When potassium silver gold telluride (K2AgAuTe2) (space group P-6m2, no. 187) is calculated with DFT (r2SCAN), the cell volume per atom is 31.6 Å³/atom.
We ran DFT (PBEsol) on HfSiO4 (space group P-421m) and found that its cell volume per atom is 10.1 Å³/atom. In the lab, HfSiO4 (I41/amd) shows a volume of 10.73 Å³/atom (diffraction).
When Co2P2O7 (space group C2/m) is calculated with DFT (PBEsol), the cell volume per atom is 10.6 Å³/atom. When it is measured, the volume is 11.36 Å³/atom (298 K, diffraction).
When Ag4SiGeO6 (space group Cm, no. 8) is calculated with DFT (r2SCAN), the cell volume per atom is 13.7 Å³/atom.